formula  space group  system  functional  remark  result  expt.
orthorhombic Nb2WReS8  Amm2, orthorhombic  -  rev-vdW-DF2  -  mean density of states in a window of roughly ±0.4 eV centred on E_F 0.356 states/eV per atom  -
HfPSe  Immm  -  PBEsol  -  density 8.722 g/cm3; ⟨d_NN⟩ 2.569 Å; a 3.509 Å; length of lattice vector b 4.986 Å; lattice constant c 12.56 Å; mean distance between the hafnium site and the 9 closest atoms 2.762 Å  -
tetragonal CaPbTe2  P4/mmm, tetragonal  -  MACE-MPA-0 (machine-learned potential)  -  elastic modulus C44 15.89 GPa; ν_H 0.256; longitudinal acoustic velocity (polycrystalline average) 3.284 km s⁻¹; polycrystalline shear wave velocity 1.880 km s⁻¹; elastic Debye temperature θ_D 191.2 K  -
tetragonal Ti3Fe4  I4/mmm, tetragonal  -  MACE-MPA-0 (machine-learned potential)  -  lowest optical phonon frequency at Γ (imaginary shown as negative) 99.34 cm⁻¹  -
C16H11N3  P-1  at 2 GPa  HSE06+D3  -  calculated energy band gap 2.38 eV  -
cubic TiFeIrZn  F-43m, cubic  up-up-down-down spin configuration  MGGAC  -  net spin moment 0.00 μ_B/atom  -
B2 MnPd  Pm-3m  +2.4% biaxial strain in the (001) plane, other dimensions held  PBEsol  not the ground state  mean density of states in a window of roughly ±0.2 eV centred on E_F 0.549 states/eV per atom; mean Fermi speed 5.084 10⁵ m/s; spin polarization ratio near the Fermi energy -50.71 %; maximum local spin moment 3.931 Bohr magnetons; magnetocrystalline anisotropy energy (positive for an easy axis) 0.034 meV per atom; magnetocrystalline anisotropy energy density (positive for an easy axis) 0.363 MJ/m³  unstrained MnPd (CuAuI type, P4/mmm): ordered moment = 4.4 μB (for Mn, 298 K, neutron diffraction)
monoclinic Mn2SiGe  P21, monoclinic  +1.6% (001) biaxial strain  PET-OMat-S (machine-learned potential)  -  energy difference ΔE with respect to the unstrained lattice 4.907 meV per atom; average of the two in-plane principal stresses (tension taken as positive) 3.731 GPa  -
CoFe  C2/m  +3% biaxial strain in the (001) plane  rMS-RPBEl  -  mean density of states in a window of roughly ±0.2 eV centred on E_F 1.014 states/eV per atom; mean Fermi speed 2.477 10⁵ m/s; spin polarization ratio near the Fermi energy -68.18 %; maximum local spin moment 2.542 Bohr magnetons  unstrained Fe0.5Co0.5 (alloy): ordered moment = 2.9 μB (for Fe, neutron diffraction)
ZnIn2Se4  R3m  -  HSE06+D3  -  a 4.044 Å; lattice constant c 38.91 Å; density 5.521 g/cm3; ⟨d_NN⟩ 2.559 Å; minimum distance from Se to its nearest neighbors 2.416 Å; longest Se bond length in the first coordination shell 2.825 Å  ZnIn2Se4 (defect chalcopyrite, I-4): density = 5.44 g/cm³
monoclinic LiFeBr2I2  C2, monoclinic  -1.5% (001) biaxial strain  SevenNet-0 (machine-learned potential)  -  energy difference ΔE with respect to the unstrained lattice 0.800 meV per atom; average of the two in-plane principal stresses (tension taken as positive) -0.221 GPa  -
Cu9InSn2  P-6m2  -  AM05  -  mean density of states in a window of roughly ±0.4 eV centred on E_F 0.343 states/eV per atom  -
triclinic Ca2MnN3  P-1, triclinic  -  HSE06  -  net spin moment 0.00 μ_B/atom  -
orthorhombic Hf2ZrVN4  Pmmm, orthorhombic  -  r2SCAN  -  longitudinal acoustic velocity (polycrystalline average) 6.874 km s⁻¹; polycrystalline shear wave velocity 4.042 km s⁻¹; elastic Debye temperature θ_D 594.9 K  -
orthorhombic CoAg2Ni6Cu6  Fmm2, orthorhombic  pressurized to 6 GPa  PET-OMat-S (machine-learned potential)  -  average volume per atom 11.7 Å^3/atom  -
rhombohedral PdZrF6  R-3, rhombohedral  -  PBEsol  doubtful: it relaxed to a cell whose proportions differ from the given one's by over 8%  calculated energy band gap 0.00 eV  -
Au2In2Sn  P-3m1  -  PET-OMAD-S (machine-learned potential)  without LO-TO splitting  top zone-centre optical mode 135 cm⁻¹  -
KCdCO3F  P-6m2  at 3 GPa  HSE06@PBE  -  calculated direct band gap 3.975 eV  KCdCO3F (P-6m2) at ambient pressure: optical gap = 5.46 eV (powder, UV-vis diffuse reflectance)
orthorhombic VB  Pnma, orthorhombic  -  PBEsol  -  average volume per atom 8.9 Å^3/atom  VB (Cmcm): volume = 9.16 Å³/atom (295 K, diffraction)
orthorhombic WAu3  Pmmn, orthorhombic  [010] axis strained uniaxially by +1.5%  HSE12  -  average volume per atom 16.8 Å^3/atom  -
hexagonal Ga2CuAgO4  P-6m2, hexagonal  -  r2SCAN  -  elastic modulus C33 485.5 GPa; elastic modulus C44 21.32 GPa; ν_H 0.347  -
monoclinic La2Si2O7  C2/m, monoclinic  -  PBEsol  -  mean distance between the lanthanum site and the 6 closest atoms 2.407 Å  -
monoclinic MnVSe3  P21/m, monoclinic  +1.5% (001) biaxial strain  LDA  -  mean density of states in a window of roughly ±0.2 eV centred on E_F 0.743 states/eV per atom; maximum local spin moment 3.329 Bohr magnetons  -
monoclinic PbGe2Se3  P21/m, monoclinic  in the PbSn2Se3 lattice  PBEsol  -  ⟨d_NN⟩ 2.716 Å; mean distance between the germanium site and the 6 closest atoms 2.943 Å  -
α-tetrathiafulvalene (C6H4S4)  -  pressurized to 1.5 GPa  r2SCAN+D3(BJ)  -  a 7.108 Å; length of lattice vector b 3.739 Å; lattice constant c 13.31 Å; density 1.954 g/cm3; ⟨d_NN⟩ 1.305 Å; minimum distance from C to its nearest neighbors 1.079 Å  C6H4S4 (P21/c): a = 7.364, b = 4.023, c = 13.922 Å (295 K, X-ray diffraction, on the paper's own axes)
rhombohedral RaSnF6  R-3, rhombohedral  -  revTPSS  -  calculated energy band gap 5.42 eV  -
Nb2Pt  I4/mcm  -  PBEsol  -  mean density of states in a window of roughly ±0.2 eV centred on E_F 0.935 states/eV per atom  -
In2Ga3N5  R3m  -0.5% uniaxial strain along [11-20]  PET-MAD-S 1.6 (machine-learned potential)  -  average volume per atom 13.0 Å^3/atom  -
monoclinic In2AlN3  Cm, monoclinic  -  SevenNet-0 (machine-learned potential)  -  formation enthalpy -0.37 eV/atom  -
LaCrH6  R-3m  -  r2SCAN  not the ground state  average volume per atom 9.6 Å^3/atom  -
rhombohedral WPb3S4Se4  R3m, rhombohedral  -  PBEsol  -  average volume per atom 30.0 Å^3/atom  -
C15 TaCo2  Fd-3m, cubic  -  LDA  -  mean density of states in a window of roughly ±0.2 eV centred on E_F 1.633 states/eV per atom; spin polarization ratio near the Fermi energy -5.68 %; maximum local spin moment 0.125 Bohr magnetons  -